Calculated properties

r2SCAN gives tetragonal CaGd2La2MgO12Si2 (I41/acd, #142) a cell volume per atom of 14 Å3/atom. r2SCAN gives tetragonal As4GeSnZn2 (I-4, #82) a net spin moment of 0.0 Bohr magnetons per atom. r2SCAN gives a (110) slab of monoclinic B2MgO5Sr (C2/c, #15) an E_surf of 0.7 J m-2. r2SCAN gives Ca4Ta2O9 (P21/c) a formation energy per atom of -3.3 eV/atom. r2SCAN+rVV10 predicts that rhombohedral F3Ga has a cell volume per atom of 11 Å3/atom. In the lab, F3Ga (R-3c) shows a volume of 11.77 Å³/atom (293 K, diffraction). HSE06 predicts that ThB2O5 (I-42d) has a net spin moment of 0.0 Bohr magnetons per atom. PBEsol gives a (0001) slab of trigonal Nb2S4SnTl (P-3m1, #164) an E_surf of 0.1 J m-2. r2SCAN+rVV10 predicts that a (11-20) slab of trigonal HfN2Zn (P3m1, #156) (against: water) (remark: a learned potential puts a cut that couldn't be used 0.16 J/m² lower) has a depth of the valence band maximum below the vacuum level in semilocal DFT of 4.38 eV and an electron affinity χ from a semilocal functional of 1.75 eV. HSE06 gives cubic AgNa3O (Pm-3m, #221) a net spin moment of 0.0 Bohr magnetons per atom. r2SCAN gives triclinic KLi3Mg4O48Si16V4 (P-1, #2) a formation energy per atom of -2.9 eV/atom. r2SCAN+rVV10 gives a (30-32) slab of hexagonal ClKXe34 (P-6m2, #187) (remark: perhaps lowered by a distortion) an E_surf of 0.1 J m-2. HSE06 predicts that monoclinic Ba4HfO10Pu2 (P21/c, #14) has a calculated direct gap Eg^dir of 2.70 eV and a calculated band gap with SOC of 2.55 eV. r2SCAN predicts that tetragonal Si3Ta4W (I4/mcm, #140) has a bulk modulus of 240 GPa. HSE06 gives orthorhombic Br4Li2Sr (Cmc21, #36) a calculated band-gap energy of 5.5 eV. r2SCAN+rVV10 predicts that a (01-12) slab of T2-Al2C2Mg has an E_surf of 1.9 J m-2. r2SCAN gives cubic CuF6Sb (Fm-3m, #225) a G of 16 GPa and a modulus of elasticity in tension of 45 GPa.